How well do first-principles methods describe Na4Fe2O5 (P21/c)?

### Volume
| source | value | notes |
|---|---|---|
| r²SCAN+U | 13.37 Å³/atom | calculated |
| measured | 13.62 Å³/atom | diffraction |